formula  space group  method  average volume per atom [Å³ per atom]  experiment
titanium disilicide  I4_1/amd, #141  DFT (PBE)  14.3  TiSi2 (Fddd): volume 14.14 Å³/atom (diffraction)